First-principles data

crystal, symmetry, system, theory, remark, result, lab value
M'-TaDyO₄, -, -, DFT-PBEsol, "not the ground state; doubtful: the cells may be in different spin or electronic states, so their differences needn't come from the stated change", lattice parameter along the a axis 5.112 angstrom; unit cell dimension b 5.437 angstrom; lattice constant c 5.287 angstrom; mass density 9.276 g/cm^3; mean distance to the closest neighbouring atom 1.976 angstrom; angle between the a and c axes of the conventional cell 96.84 deg, a = 5.14 Å (on the paper's own axes)
Al₄GeO₈, "C2/m, #12", "Co_Al center (6-fold site), 1-in-8 replacement", DFT-PBEsol, -, lattice parameter along the a axis 11.66 angstrom; unit cell dimension b 2.929 angstrom; lattice constant c 9.158 angstrom; average bond length at the dopant site (6 nearest neighbors) 1.922 angstrom; atomic volume change ΔΩ/Ω_0 -0.454 %, -
In₅As₃Sb₂, "I4̄m2, #119", -, DFT-r2SCAN, -, lattice parameter along the a axis 4.457 angstrom; lattice constant c 31.33 angstrom; mass density 5.564 g/cm^3; mean distance to the closest neighbouring atom 2.712 angstrom; min. internuclear distance 2.671 angstrom, -
Pt2Mo-type Ni₂V, "Immm, #71", "Pt_Ni center, 10% Pt substitution", DFT (LDA), -, lattice parameter along the a axis 2.488 angstrom; unit cell dimension b 3.533 angstrom; lattice constant c 7.508 angstrom; average bond length at the dopant site (12 nearest neighbors) 2.543 angstrom; atomic volume change ΔΩ/Ω_0 3.355 %, -
Ga3AlO6, Cm, "N substituting for O (site 3 of 6), 16.7% N", DFT-PBEsol, -, lattice parameter along the a axis 12.40 angstrom; unit cell dimension b 2.999 angstrom; lattice constant c 5.825 angstrom; average bond length at the dopant site (4 nearest neighbors) 2.014 angstrom; atomic volume change ΔΩ/Ω_0 2.323 %, -
Sn2S3Se, Pmc21, "I substituting for Se, 1 in 4", PBE+D3(BJ), -, lattice parameter along the a axis 3.733 angstrom; unit cell dimension b 6.463 angstrom; lattice constant c 12.03 angstrom; average bond length at the dopant site (3 nearest neighbors) 3.020 angstrom; atomic volume change ΔΩ/Ω_0 3.179 %, -
tetragonal BaFe2As2, I4/mmm, -, DFT-PBEsol, -, lattice parameter along the a axis 3.913 angstrom; lattice constant c 12.39 angstrom; mass density 6.984 g/cm^3; mean distance to the closest neighbouring atom 2.507 angstrom; min. internuclear distance 2.294 angstrom, "a = 3.961, c = 13.02 Å (293 K, diffraction)"
ZrSi₂, "Cmcm, #63", -, DFT-PBE, -, lattice parameter along the a axis 3.705 angstrom; unit cell dimension b 14.80 angstrom; lattice constant c 3.679 angstrom; mass density 4.854 g/cm^3; mean distance to the closest neighbouring atom 2.584 angstrom; min. internuclear distance 2.418 angstrom, "a = 3.698, b = 14.761, c = 3.665 Å (X-ray powder diffraction, on the paper's own axes), density = 4860 kg/m³ (orthorhombic)"